compound & symmetry & system & method & remark & ionization energy [eV] & experiment \\
\hline
ZrSnS4 & - & (110) film, about 8 Å thick ({100} on the underlying cubic axes) & r²SCAN & - & 6.4 & - \\
AlBN2 (010) surface & Pmc21 & 10.1-Å-thick slab & GGA-PBE & - & 5.2 & - \\
ScGaAlN3 (11-20) surface & P3m1 & 4.6-Å-thick slab & GGA-PBEsol & - & 4.2 & - \\
Ga2TeSe & - & 2D form & HSEsol & doubtful & 5.7 & - \\
SnSiO4 (010) surface & Cmmm & 6.4-Å-thick slab & GGA-PBEsol & - & 7.6 & - \\
Bi3SbTe6 & Pm & 2D form, layer number N = 1 & rev-vdW-DF2 & - & 5.5 & - \\
SiO2 & - & slab cut parallel to the (110) plane, ca. 11 Å thick, outermost oxygen exchanged for sulfur & LDA & - & 7.2 & - \\
La2GeBr2 & R-3m & 2D form, thickness of 3 layers & r2SCAN+D3(BJ) & - & 4.9 & - \\
CsGaS2-mC16 & C2/c & (001) surface, 11.1 Å film & PBE+D3(BJ) & - & 5.2 & - \\
BiSbSeTe2 & R3m & 2D form, thickness of 2 layers & PBEsol+D3(BJ) & doubtful & 4.9 & - \\
diamond-cubic Ge & Fd-3m & (001) surface, 8.5 Å film, hydrogen-capped & GGA-PBEsol & - & 4.8 & - \\
3C-SiC & F-43m & (110) surface, 7.7 Å film, hydrogen-capped & GGA-PBE & - & 5.1 & - \\
Ga8Te3SeS4 & - & 2D form & HSE & doubtful & 5.8 & - \\
In2TeSe & Cm & 2D form, thickness of 2 layers & optB88-vdW & doubtful & 5.3 & - \\
In4Te2SeS & Pm & sheet, 2 layers & LDA & - & 5.5 & - \\
BN & - & 2D form & LDA & - & 6.2 & - \\
rutile TiO2 & P42/mnm & (100) surface, 11.5 Å film & GGA-PBEsol & - & 7.7 & TiO2 (P42/mnm): ionisation energy = 8.2 eV ((110) face) \\